- MoFe2Pt9 (No. 123): r²SCAN + SOC MAE per unit volume 0.29 MJ/m³, magnetocrystalline energy 0.16 meV per magnetic atom
- V4CoIr5 (No. 123): r²SCAN + SOC MAE per unit volume 0.57 MJ/m³, magnetocrystalline energy 0.48 meV per magnetic atom, anisotropy field 6.5 T, magnetic hardness parameter κ 3.83, upper limit of the energy product 10 kJ/m³
- YCo2RhB2 (Cmmm): r²SCAN + SOC MAE per unit volume 0.17 MJ/m³, magnetocrystalline energy 0.037 meV per magnetic atom
- manganese aluminum (No. 141): r²SCAN + SOC MAE per unit volume -0.22 MJ/m³, magnetocrystalline energy -0.038 meV per magnetic atom; vs experiment: MnAl (P4/mmm): magnetic anisotropy constant 1.7 MJ/m³
- Li2SrMnBr6 (No. 146): r²SCAN + SOC MAE per unit volume 0.0002 MJ/m³, magnetocrystalline energy 0.0004 meV per magnetic atom
- Y2MnIr4Si3 (P-4m2): r²SCAN + SOC MAE per unit volume 0.54 MJ/m³, magnetocrystalline energy 0.57 meV per magnetic atom
- Fr2LiCrF6 (No. 164): r²SCAN + SOC MAE per unit volume -0.030 MJ/m³, magnetocrystalline energy -0.034 meV per magnetic atom
- Mn5Ga2Al (No. 139): r²SCAN + SOC MAE per unit volume 0.19 MJ/m³, magnetocrystalline energy 0.026 meV per magnetic atom
- Ti5Mn4Rh (No. 123): r²SCAN + SOC MAE per unit volume 0.042 MJ/m³, magnetocrystalline energy 0.0091 meV per magnetic atom
- MnBPO (No. 26): r²SCAN + SOC MAE per unit volume 0.20 MJ/m³, magnetocrystalline energy 0.062 meV per magnetic atom
- LaYCo2 (No. 38): r²SCAN + SOC MAE per unit volume 0.091 MJ/m³, magnetocrystalline energy 0.026 meV per magnetic atom
- Ca3YNi8 (R3m): r²SCAN + SOC MAE per unit volume 0.0049 MJ/m³, magnetocrystalline energy 0.0007 meV per magnetic atom
- CaCo2AsN (No. 63): r²SCAN + SOC MAE per unit volume 0.0041 MJ/m³, magnetocrystalline energy 0.0009 meV per magnetic atom
- Nb3CrB7 (Cmcm): r²SCAN + SOC MAE per unit volume 0.018 MJ/m³, magnetocrystalline energy 0.011 meV per magnetic atom
- BiIn2CrO6 (No. 146): r²SCAN + SOC MAE per unit volume 0.0022 MJ/m³, magnetocrystalline energy 0.0018 meV per magnetic atom
- CoNi2 (Immm): r²SCAN + SOC MAE per unit volume 0.91 MJ/m³, magnetocrystalline energy 0.060 meV per magnetic atom, anisotropy field 1.9 T, magnetic hardness parameter κ 0.90, upper limit of the energy product 279 kJ/m³
- CaY2Co (No. 123): r²SCAN + SOC MAE per unit volume -0.041 MJ/m³, magnetocrystalline energy -0.029 meV per magnetic atom
- Zr2Ni9Zn (No. 123): r²SCAN + SOC MAE per unit volume 0.068 MJ/m³, magnetocrystalline energy 0.063 meV per magnetic atom
- V3Mn4Fe (No. 123): r²SCAN + SOC MAE per unit volume -0.27 MJ/m³, magnetocrystalline energy -0.022 meV per magnetic atom
- CoRh5 (Pmmm): r²SCAN + SOC MAE per unit volume 0.39 MJ/m³, magnetocrystalline energy 0.20 meV per magnetic atom
- Mn2FeRu (F-43m): r²SCAN + SOC MAE per unit volume -0.89 MJ/m³, magnetocrystalline energy -0.10 meV per magnetic atom
- MnP2O7 (No. 2): r²SCAN + SOC MAE per unit volume 0.031 MJ/m³, magnetocrystalline energy 0.024 meV per magnetic atom
- VMnFe (No. 156): r²SCAN + SOC MAE per unit volume 0.0043 MJ/m³, magnetocrystalline energy 0.0003 meV per magnetic atom
- NiPd (No. 63): r²SCAN + SOC MAE per unit volume 0.070 MJ/m³, magnetocrystalline energy 0.011 meV per magnetic atom
- VPdAsO (No. 129): r²SCAN + SOC MAE per unit volume 0.0080 MJ/m³, magnetocrystalline energy 0.0030 meV per magnetic atom
- VAuGa (No. 129): r²SCAN + SOC MAE per unit volume 0.039 MJ/m³, magnetocrystalline energy 0.011 meV per magnetic atom
- FeNi2 (No. 62): r²SCAN + SOC MAE per unit volume 0.0083 MJ/m³, magnetocrystalline energy 0.0006 meV per magnetic atom
- MgMnV2O6 (C2/c): r²SCAN + SOC MAE per unit volume 0.079 MJ/m³, magnetocrystalline energy 0.019 meV per magnetic atom
- La2FeN3 (No. 71): r²SCAN + SOC MAE per unit volume 0.069 MJ/m³, magnetocrystalline energy 0.039 meV per magnetic atom
- ZrFe2Si2 (I4/mmm): r²SCAN + SOC MAE per unit volume -1.67 MJ/m³, magnetocrystalline energy -0.37 meV per magnetic atom
- CrFe2Ni2 (P-1): r²SCAN + SOC MAE per unit volume 0.30 MJ/m³, magnetocrystalline energy 0.028 meV per magnetic atom, anisotropy field 1.0 T, magnetic hardness parameter κ 0.85, upper limit of the energy product 105 kJ/m³
- Zr5Mn4Ni (No. 123): r²SCAN + SOC MAE per unit volume 0.29 MJ/m³, magnetocrystalline energy 0.082 meV per magnetic atom